ordered WS1.5Te0.5 (space group #156) was studied in GGA-PBE (remark: doubtful: it includes the strain energy of another functional's geometry), where its formation energy equals -0.6 eV/atom.
In experiments on unstrained BaSnO3 (perovskite, Pm-3m), the band gap is 3.1 eV. BaSnO3 (space group Imma) (-1.6% uniaxial strain along [001]) was studied in HSE06@PBE, where its calculated band gap Eg equals 2.7 eV.
AgCl (space group F-43m) (+1% uniaxial strain along [110]) was studied in PET-OMAD-S (machine-learned potential), where its strain energy per atom equals 0.056 meV atom⁻¹ and its uniaxial stress (tension positive) equals 0.086 GPa.
As measured, CaGa2 (P63/mmc) at ambient pressure has a = 4.471, c = 7.392 Å (Guinier powder XRD). Within GGA-PBE, CaGa2 (space group #194) (at 2 GPa) is found to have an a of 4.474 Å, a lattice parameter c of 7.240 Å, a density of 4.750 g/cm^3, a mean nearest-neighbour (NN) spacing of 2.768 Å, a shortest Ca–neighbor distance in the first coordination shell of 2.983 Å and a longest Ca bond length in the first coordination shell of 3.620 Å.
Within PET-OMat-S (machine-learned potential), ordered Sn0.375Si0.625 (space group #160) is found to have a lowest Γ-point phonon frequency excluding acoustic modes (imaginary reported as negative) of 46.50 1/cm.
ordered Hf0.5Zr0.5NbN2 (space group #25) (ε_biax = +2% in the (001) plane, all other strains zero) was studied in GGA-PBEsol, where its DOS within ~0.2 eV of EF equals 0.441 states/eV per atom, its strain energy per atom equals 18.84 meV atom⁻¹ and its ⟨σ∥⟩ (tension positive) equals 13.41 GPa.
Within GFN1-xTB (tight binding), Ga4SiO8 (space group #12) (remark: doubtful: it relaxed to a cell whose proportions differ from the given one's by over 8%) is found to have a cell volume per atom of 12 Å3/atom.
ordered Sn2.25Ge0.75O4 (space group #21) was studied in PBE0, where its calculated minimum direct band gap equals 2.966 eV.
Cu2AlSe2 (space group #139) was studied in GGA-PBEsol, where its formation energy equals -0.1 eV/atom.
ordered Cd0.875Hg0.125Se0.75Te0.25 (space group #38) was studied in r2SCAN+D3(BJ) (remark: doubtful: it includes the strain energy of another functional's geometry), where its formation energy equals -0.6 eV/atom.
Within PET-OMat-S (machine-learned potential), ordered Ga0.75Al0.25P (space group #160) (at 1.5 GPa) is found to have a cell volume per atom of 20 Å3/atom.
Within GGA-PBEsol, hcp osmium (at 4 GPa) is found to have a DOS within ~0.2 eV of EF of 0.563 states/eV per atom and a ⟨vF⟩ of 8.103 10⁵ m/s.
Within PBEsol+D3(BJ), BiSbSTe2 (space group #160) is found to have a formation energy of -0.2 eV/atom.
Within DFT-LDA, MnZnTe2 (space group #160) (remark: not the ground state) is found to have a cell volume per atom of 28 Å3/atom.
In experiments on HgSe (F-43m), the band gap is 0.0 eV (zero-gap material). Within GGA-PBEsol, cinnabar-type mercury selenide is found to have a calculated minimum direct band gap of 0.632 eV.
Within r2SCAN+rVV10, TiGe (space group F-43m) (on the lattice of SnGe) is found to have a calculated band gap Eg of 0.5 eV.
GaAl2As3 (space group #156) (+1.6% strain applied along the [1-100] axis) was studied in GGA-PBEsol, where its mean lateral strain ε_lat equals -0.390 %.
Li5PS4Cl2 (space group #38) (+1.5% strain applied along the [010] axis) was studied in r²SCAN, where its longest Li bond length in the first coordination shell equals 2.701 Å.
TiNbRuAl (space group #216) (at 10 GPa) was studied in GGA-PBEsol, where its DOS within ~0.2 eV of EF equals 1.162 states/eV per atom and its ⟨vF⟩ equals 2.672 10⁵ m/s.
BaAlGa (space group P-6m2) was studied in GGA-PBEsol, where its ΘD (elastic) equals 256.9 K.
Within r2SCAN+rVV10, ordered Sn0.5Ge0.5O (space group #129) (ε_biax = +3% in the (001) plane, all other strains zero) is found to have a mean nearest-neighbour (NN) spacing of 2.171 Å, a shortest Sn–neighbor distance in the first coordination shell of 2.224 Å and a longest Sn bond length in the first coordination shell of 2.224 Å.
PbGe (space group F-43m) (on the lattice of SnGe) was studied in GGA-PBE, where its DOS within ~0.2 eV of EF equals 0.137 states/eV per atom.
Within PBE+D3(BJ), Janus SnSSe (space group #156) is found to have a cell volume per atom of 24 Å3/atom.
Within GGA-PBE, ordered Rb3Ga0.5Al0.5O3 (space group #8) is found to have an a of 7.395 Å, a b lattice parameter of 11.68 Å, a lattice parameter c of 6.927 Å, a density of 4.032 g/cm^3, a mean nearest-neighbour (NN) spacing of 2.252 Å and a β (conventional cell) of 103.9 degrees.
Within PET-OMat-S (machine-learned potential), Fe2Pt3Mn3 (space group #115) (remark: not the ground state; without LO-TO splitting) is found to have a maximum zone-center phonon frequency (no LO-TO splitting) of 227 1/cm.
Within rev-vdW-DF2, 2H-WTe2 (space group P63/mmc) (remark: without LO-TO splitting) is found to have a maximum zone-center phonon frequency (no LO-TO splitting) of 239 1/cm.
Mg2YVO6 (space group #63) was studied in PBE+U, where its a equals 7.982 Å, its b lattice parameter equals 12.35 Å and its lattice parameter c equals 5.528 Å.
Au2In (space group P63/mmc) (on the lattice of Cu2In) was studied in GGA-PBEsol, where its mean nearest-neighbour (NN) spacing equals 2.569 Å and its average Au-site bond length (first coordination sphere) equals 2.784 Å.
Ba3TaPb2O9 (space group #123) was studied in r²SCAN, where its formation energy equals -2.4 eV/atom.
Within GGA-PBE, a 2D slab of PbSnCl4 is found to have a mean nearest-neighbour (NN) spacing of 2.897 Å, a thickness between the outermost atoms of 3.013 Å, an a of 4.326 Å, a b lattice parameter of 7.489 Å and an average distance from the Cl site to its 3 nearest neighbors of 2.912 Å.
NbW2MoS8 (space group #25) was studied in SCAN, where its DOS within ~0.4 eV of EF equals 0.216 states/eV per atom.
LaYCu2Sb4 (space group P4mm) (-1.2% biaxial strain in the (110) plane) was studied in GGA-PBEsol, where its εzz (z normal to the (110) plane) equals 0.758 %.